Compound	Symmetry	Functional	Remark	Magnetic moment [μB/atom]	observed
monoclinic Hg3Te2Se	Cc	r²SCAN+rVV10	-	0.0	-
monoclinic Sn2ReVAs2	P2_1/m	r²SCAN	-	0.0	-
tetragonal MnNiMg2O4	P4/mmm	PBE	-	0.0	-
SrOs2As2	I4/mmm	r²SCAN+rVV10	-	0.0	-
CsC2N3	Ima2	r²SCAN	-	0.0	-
triclinic CrKO2Cl2	P-1	r²SCAN	-	0.2	-
tetragonal Au2MgGd	I4/mmm	r²SCAN+rVV10	-	1.9	-
rhombohedral Fe2Ca7O10	R-3m	r²SCAN+U	-	0.0	-
Ce2Ir3Si5	Ibam	r²SCAN	-	0.0	-
monoclinic ScLiBr4	P2/m	r²SCAN+rVV10	-	0.0	-
orthorhombic MnLiAs	Fddd	r²SCAN	-	0.0	-
monoclinic Cu5O6	C2/m	r²SCAN+rVV10	the magnetic order is undecided	0.0	-
tetragonal InCo2Nb2	P4/mbm	r²SCAN	-	0.0	-
monoclinic FeGe	C2/m	PBE	-	0.5	FeGe (cubic B20, P213): saturation moment per atom = 0.5 μB
orthorhombic CoCs2S2	Ibam	PBE	-	0.0	-
tetragonal NaKSb2O6	I-42m	r²SCAN+rVV10	-	0.0	-
orthorhombic PbCsBr3	Pnma	PBE	-	0.0	-
orthorhombic CaLiF3	Cmcm	r²SCAN+rVV10	-	0.0	-
cubic As2O3	-	r²SCAN+rVV10	-	0.0	-
tetragonal Sn6Pd2Li	P4/mbm	r²SCAN	-	0.0	-
Sr2FeScO5	Ima2	r²SCAN+U	-	0.0	-
tetragonal GaCuGeS4	I-4	r²SCAN	-	0.0	-
AlTi2N MAX phase	-	r²SCAN	-	0.0	-
tetragonal VTa4C5	I4/m	r²SCAN+rVV10	-	0.0	-